Benchmark for C7H9BrClNO4 (P-1)

Volume. Calculations give 10.56 Å³/atom with r2SCAN+rVV10. Measurements give 11.36 Å³/atom (298 K, diffraction).